Calculated properties

PET-OMAD-S (machine-learned potential) gives PbFCl-type SrFCl a volume of 19 A^3/atom. As measured, it has a volume of 19.74 Å³/atom (diffraction).